Crystal & Symmetry & Functional & Result & expt. \\
\hline
potassium vanadium trioxide & Pbcm & revPBE+D3 & energy of formation -2.27 eV/atom & formation enthalpy = -1170 kJ/mol (orthorhombic) \\
tetragonal RDP & - & HSEsol & lattice constant a 7.546 Å; lattice constant c 7.202 Å & a = 7.58, c = 7.28 Å (H2_2 (KH2PO4 type)) \\
andradite (Ca3Fe2O12Si3) & - & PBE+U & volume 11.3 Å³/atom & volume = 10.95 Å³/atom (200 K, diffraction) \\
C15 Ir2Lu & - & r2SCAN+D4 & volume 17.2 Å³/atom & volume = 17.25 Å³/atom (diffraction) \\